DFT results

When β-TeO3 (5 GPa) is calculated with DFT-PBE (remark: without LO-TO splitting), the highest optical phonon frequency at Γ is 789 1/cm. When monoclinic RhNiAl2 [C2/m, no. 12] is calculated with DFT-PBEsol (remark: without LO-TO splitting), the highest optical phonon frequency at Γ is 384 1/cm. When trigonal Al3P2As [P3m1, no. 156] is calculated with GFN1-xTB (tight binding) (remark: without LO-TO splitting), the highest optical phonon frequency at Γ is 414 1/cm. When a sheet of GeBi2Te4 (+1.6% biaxial strain in its plane) is calculated with DFT-PBEsol (remark: without LO-TO splitting), the highest optical phonon frequency at Γ is 171 1/cm. When cubic Cd3ZnS4 [P-43m, no. 215] (+1% (001) biaxial strain) is calculated with DFT-r2SCAN (remark: without LO-TO splitting), the highest optical phonon frequency at Γ is 297 1/cm. When monoclinic Mg2CdZnSe4 [C2/m, no. 12] is calculated with DFT-PBEsol (remark: without LO-TO splitting), the highest optical phonon frequency at Γ is 259 1/cm. When tetragonal NaSr2SiI [P4mm, no. 99] (shear strain of +2.25% between the [100] and [001] directions) is calculated with PET-MAD-S 1.6 (machine-learned potential) (remark: without LO-TO splitting), the highest optical phonon frequency at Γ is 277 1/cm. When fluorite-type NiSi2 (uniaxial strain ε = -4.5% along [001]) is calculated with PET-OMAD-S (machine-learned potential) (remark: without LO-TO splitting), the highest optical phonon frequency at Γ is 380 1/cm. Experimentally, unstrained Li3AlH6 (R-3) has a highest zone-centre phonon of 1604 cm⁻¹ (Raman). When Li3AlH6 [R-3] (+2% uniaxial strain along [0001]) is calculated with DFT-PBEsol (remark: without LO-TO splitting), the highest optical phonon frequency at Γ is 1607 1/cm. Measurements on unstrained BP (zinc blende, F-43m) find a highest zone-centre phonon of 794 cm⁻¹ (300 K, Raman scattering). When c-BP (+3% (001) biaxial strain) is calculated with GFN1-xTB (tight binding) (remark: without LO-TO splitting), the highest optical phonon frequency at Γ is 751 1/cm. When hexagonal TaCu [P-6m2, no. 187] is calculated with EAM (force field) (remark: without LO-TO splitting), the highest optical phonon frequency at Γ is 238 1/cm. We ran SevenNet-l3i5 (machine-learned potential) on tetragonal NbOsCo3Cu3 [P-4m2, no. 115] (remark: without LO-TO splitting) and found that its highest optical phonon frequency at Γ is 237 1/cm. We ran WC on tetragonal Ga2PN [P-4m2, no. 115] (2 GPa) (remark: without LO-TO splitting) and found that its highest optical phonon frequency at Γ is 500 1/cm. When AuAg2CuIn12 [Pmm2] is calculated with PET-OMat-S (machine-learned potential) (remark: without LO-TO splitting), the highest optical phonon frequency at Γ is 154 1/cm. When orthorhombic WMo [Cmmm, no. 65] (+2% (100) biaxial strain) is calculated with EAM (force field) (remark: without LO-TO splitting), the highest optical phonon frequency at Γ is 250 1/cm. We ran PBE+D3(BJ) on hexagonal B2NP [P-6m2, no. 187] (remark: without LO-TO splitting) and found that its highest optical phonon frequency at Γ is 1335 1/cm.